Calculated properties

* diamond cubic Si (Fd-3m): GFN1-xTB (tight binding) modulus of rigidity (Hill average) 46.83 GPa, Young's modulus E in the Hill approximation 118.5 GPa, elastic modulus C11 129.1 GPa, elastic modulus C12 61.46 GPa, elastic modulus C44 58.23 GPa, isotropic Poisson ratio (VRH) 0.265; vs experimental value: shear modulus = 68.1 GPa (isotropic-solid value), Young's modulus = 169 GPa (diamond, 298 K, in the (111) plane), C11 = 166 GPa (diamond, single crystal, pure), C12 = 63.94 GPa (diamond, single crystal), C44 = 80 GPa (cubic, single crystal, 298 K, adiabatic), Poisson's ratio = 0.22 (diamond, single crystal)
* SnSi3 (P3m1), +2.4% uniaxial strain along [1-100]: LDA frequency of the lowest Γ-point optical mode (negative values denote imaginary frequencies) 70.62 1/cm
* monoclinic Cd₄SiS₆ (No. 9): GLLB-SC harmonic mean of the directional hole effective masses 1.361 m_e
* trigonal silicon carbide (No. 156): MEAM (force field) E − E(P63mc) 0.21 meV per atom
* BaPbSn2O6 (P4/mmm): MACE-MPA-0 (machine-learned potential) (remark: without LO-TO splitting) maximum zone-center phonon frequency (no LO-TO splitting) 699 1/cm
* cubic barium zirconate (No. 221): GW (G₀W₀@PBEsol) calculated band gap 4.82 eV; vs experimental value: band gap = 5.3 eV (cubic perovskite)
* MgCdCl4, sheet: r2SCAN+D3(BJ) electron affinity χ 3.21 eV
* tetragonal GeSiS₄ (No. 82), +1.2% uniaxial strain along [110]: RPBE volume per atom 26.2 A^3/atom
* hexagonal intermetallic FeCoSn₂ (No. 191), +3.6% biaxial strain in the (0001) plane: PBE (remark: doubtful) strain energy per atom 33.30 meV per atom
* rhombohedral intermetallic HfZrNi₂Sn₂ (No. 160), -1% uniaxial strain along [0001]: GW (G₀W₀@PBE) calculated smallest direct gap 1.127 eV
* tetragonal titanium niobium nitride (TiNbN₂) (No. 141): r2SCAN theoretical density 6.897 g/cm³, average nearest-neighbor distance ⟨dNN⟩ 2.129 Å, unit-cell edge length a 4.335 Å, unit cell dimension c 8.651 Å, minimum Nb–neighbor distance d_min 2.168 Å
* tetragonal calcium cobalt arsenide (CaCo₂As₂) (No. 139): SCAN density of states within about 0.2 eV of the Fermi energy 0.433 states/eV per atom, spin polarization near EF 18.05 %, largest on-site spin moment 0.818 μB; vs experimental value: ordered moment = 0.37 μB (for Co, 10 K, saturation magnetisation)
* In3GaPAs3 (Pmm2), -1.5% uniaxial strain along [100]: PBEsol longest Ga–neighbour distance in the first coordination sphere 2.490 Å, average strain perpendicular to the loading direction 0.405 %
* zinc-blende gallium arsenide (No. 216), -0.75% biaxial strain in the (110) plane: PBE volume per atom 23.5 A^3/atom; vs experimental value: unstrained GaAs (F-43m): volume = 22.59 Å³/atom (diffraction)
* Ba2HfZrO6 (P4/mmm), +2.25% uniaxial strain along [001]: PBEsol (remark: without LO-TO splitting) maximum zone-center phonon frequency (no LO-TO splitting) 653 1/cm
* RbYOSe (Pmm2), on the lattice of RbLaOSe: PBEsol average nearest-neighbor distance ⟨dNN⟩ 2.555 Å, mean bond length between the Y site and its 2 nearest neighbours 2.170 Å